compound & symmetry & case & theory & remark & theoretical band gap [eV] & experiment \\
\hline
Lu2 Mg2 O5 & P6$_{3}$/mmc & - & PBEsol+D3 & - & 2.62 & - \\
F6 N1 O2 Sb1 & Cmmm & - & HSE06+D3 & - & 5.90 & - \\
B3 Ga2 N5 & Cm & (010) in-plane biaxial strain of +1.5% & DFT-HSE06 & - & 4.05 & - \\
Mn2 Mo1 N1 & R3m & (11-20) in-plane biaxial strain of -1% & HISS & - & 0.00 & - \\
TiNi2Si6 & P-3m1 & -3% biaxial strain in the (0001) plane, other dimensions held & DFT-HSE06 & - & 0.00 & - \\
SrFeBi2O6 & R3 & spins 120° spiral & DFT-HSE06 & doubtful: the k-points may have missed a band edge, or a crossing of bands & 0.91 & - \\
Li1 Pt1 Ta1 Zn1 & F-43m & - & LDA (VWN) & - & 0.83 & - \\
Br1 H1 I1 In1 & P3m1 & - & vdW-DF-C09 & - & 0.00 & - \\
SrCl2 & P-3m1 & - & evGW0@r2SCAN & - & 8.41 & SrCl2 (Fm-3m): band gap = 7.5 eV (Cl K and L2) \\
PbZn2SnSe4 & Pmmm & - & revTPSS & - & 0.00 & - \\
Hf2 P4 Pd4 Ti1 & Pm & uniaxial ε_[001] = -2.25%, ε$_{⊥}$ = 0 & DFT-PBEsol & - & 0.00 & - \\
thallium hexafluoroantimonate (TlSbF$_{6}$) & R-3m & R-3m before relaxation & DD-RSH-CAM & - & 8.26 & - \\
As1 In4 P1 Sb2 & Aem2 & - & DFT-HSE06 & - & 0.33 & - \\
IrGe & Pnma & at 6 GPa & DFT-r2SCAN & - & 0.00 & IrGe (B13, MnP type, Pnma) at ambient pressure: band gap = 0 eV (a metal, no gap) \\
Mo1 S2 Te2 W1 & R3m & - & HSE06+D3(BJ) & - & 0.60 & - \\
Ga2 La1 Pd2 Pt1 & Cmmm & (010) in-plane biaxial strain of -3.6% & DFT-PBEsol & - & 0.00 & - \\